Computed values

With r²SCAN, we obtain for α-titanium carbosilicide a C33 of 374 GPa, a C44 of 158 GPa and a C66 of 146 GPa.
Calculations on KPb2Cl5 (P21/c) with MS2 (remark: it relaxed far from the starting structure) yield a volume per atom of 27.6 Å^3/atom. Experiment gives it a volume of 27.44 Å³/atom (diffraction).
Calculations on Pd2HfIn (Fm-3m) with HSE06+D3 yield a lattice parameter a of 6.453 Å. Experimentally, it has a = 6.534 Å (polycrystal, powder X-ray diffraction).
With HSE06, we obtain for orthorhombic bixbyite dimanganese trioxide a volume per atom of 10.4 Å^3/atom. Experimentally, Mn2O3 (Pbca) has a volume of 10.43 Å³/atom (diffraction).
With LDA, we obtain for corundum (aluminium oxide) a calculated lowest direct bandgap of 6.43 eV. Experimentally, it has a band gap of 9.1 eV (corundum, 300 K, normal-incidence specular reflectance).
With r²SCAN0, we obtain for CsYZnSe3 (Cmcm) (on the r2SCAN+rVV10 structure) a calculated lowest direct bandgap of 4.10 eV. Experiment gives CsYZnSe3 (Cmcm) a band gap of 2.41 eV (orthorhombic, single crystal, (010) face).
With HSE06+D3, we obtain for dimorphite (tetraarsenic trisulfide) (Pnma) a bulk modulus B of 13 GPa. In experiments on it, the bulk modulus is 17 GPa (β, 298 K, isothermal).
Calculations on beta-trigermanium tetranitride with HSEsol yield a calculated energy gap of 3.89 eV.
With vdW-DF2, we obtain for rubidium hexafluorozirconate (P-3m1) a volume per atom of 18.2 Å^3/atom. In experiments on it, the volume is 17.60 Å³/atom (diffraction).
Calculations on Nowotny–Juza lithium zinc phosphide (on the r2SCAN structure) with HSE06 with spin-orbit coupling yield a calculated lowest direct bandgap of 2.57 eV.
Calculations on cubic Laves phase LuAl2 (Fd-3m) with PBE0 yield a volume per atom of 19.3 Å^3/atom.
Calculations on alpha-tungsten monoboride (I41/amd) with LDA yield a volume per atom of 10.1 Å^3/atom. As measured, it has a volume of 10.27 Å³/atom (diffraction).